Calculated properties

r2SCAN+rVV10 gives GeSiTe3 (P-31m) a cell volume per atom of 29 Å3/atom.
DFT-r2SCAN predicts that Ag1 Cd1 In1 S3 (Cm, #8) has a cell volume per atom of 25 Å3/atom.
r2SCAN+rVV10 gives Ti₃SnC₂ MAX phase a cell volume per atom of 13 Å3/atom.
DFT-PBEsol predicts that Se4 Ta2 Ti1 (C2/m, #12) has a cell volume per atom of 19 Å3/atom.
DFT-r2SCAN gives Na3NiF6 (P21/c) a cell volume per atom of 12 Å3/atom. Experiment gives Na3NiF6 (P21/c) a volume of 12.11 Å³/atom (diffraction).
DFT-r2SCAN predicts that Co4 Ni15 Ta1 (P4/mmm, #123) has a cell volume per atom of 11 Å3/atom.
DFT-PBEsol predicts that Cu6 Ge1 Zn1 (P-6m2, #187) has a cell volume per atom of 12 Å3/atom.
DFT-r2SCAN predicts that Hf2TiC2 (C2/m) has a cell volume per atom of 14 Å3/atom.
DFT-r2SCAN gives Rh1 Si2 Sr1 (Cmcm, #63) a cell volume per atom of 20 Å3/atom.
r2SCAN+U gives Cr1 F6 In3 (Pmn2₁, #31) a cell volume per atom of 18 Å3/atom.
r2SCAN+rVV10 gives Pt3Te8 (R-3) a cell volume per atom of 25 Å3/atom.
r2SCAN+rVV10 gives K2MnF8 (Pnma) a cell volume per atom of 13 Å3/atom.
DFT-r2SCAN gives Y3Ni6Zn5 (Immm) a cell volume per atom of 16 Å3/atom.
r2SCAN+rVV10 gives Ga1 K1 Te2 (I-42d, #122) a cell volume per atom of 35 Å3/atom.
r2SCAN+rVV10 gives Y2 Zn3 (Cmcm, #63) a cell volume per atom of 21 Å3/atom.
DFT-r2SCAN gives S2 Y1 (P2₁/c, #14) a cell volume per atom of 20 Å3/atom.